Simulation summary

Crystal & Space group & System & lab value & Theory & Remark & Result \\
\hline
monoclinic CuZr₂ & C2/m, No. 12 & external pressure of 7.5 GPa & - & DFT-PBEsol & - & lowest zone-centre optic mode frequency (negative when imaginary) 94.79 1/cm \\
tetragonal TaPd₂Ni & P4/mmm, No. 123 & -1.2% (001) biaxial strain & - & DFT (LDA) & - & cell volume per atom 13.6 Å³ per atom \\
Ni2CuSn & I4/mmm & -2% biaxial strain in the (001) plane & unstrained Ni2CuSn (Fm-3m): volume = 13.05 Å³/atom (diffraction) & DFT-PBEsol & - & cell volume per atom 12.6 Å³ per atom \\
trigonal Y₃AsS₂ & P3̄m1, No. 164 & lattice fixed to that of Sc₃AsS₂ & - & DFT-HSE06 & - & electronic density of states near the Fermi level (within about 0.2 eV) 0.261 states/eV per atom \\
cubic MgHfPd₂ & Fm3̄m, No. 225 & - & - & DFT-HSE06 & - & electronic density of states near the Fermi level (within about 0.2 eV) 0.457 states/eV per atom; average v_F 7.426 10⁵ m/s \\
B2NP & P-4m2 & - & - & GFN1-xTB (tight binding) & - & cell volume per atom 8.8 Å³ per atom \\
tetragonal AuAg₄ & I4/m, No. 87 & external pressure of 10 GPa & - & DFT-HSE06 & - & lowest zone-centre optic mode frequency (negative when imaginary) 102.5 1/cm \\
trigonal K₂AgIrCl₆ & P3̄m1, No. 164 & ε_[11̄00] = +1%, uniaxial & - & DFT-PBEsol & without LO-TO splitting & highest phonon wavenumber at q = 0 (without LO–TO splitting) 322 1/cm \\
tetragonal CaLa₂In & P4/mmm, No. 123 & - & - & DFT (LDA) & doubtful: it includes the strain energy of another functional's geometry & formation energy -0.23 eV per atom \\
orthorhombic TiRuAuPt & Pmmm, No. 47 & - & - & AM05 & - & formation energy -0.47 eV per atom \\
trigonal InAl₃P₃As & P3m1, No. 156 & lattice fixed to that of GaAl₃P₃As & - & DFT-HSE06 & - & calculated band gap E_g 2.05 eV \\
trigonal BaCaAu₂Sb₂ & P3̄m1, No. 164 & - & - & DFT-HSE06 & without LO-TO splitting & highest phonon wavenumber at q = 0 (without LO–TO splitting) 184 1/cm \\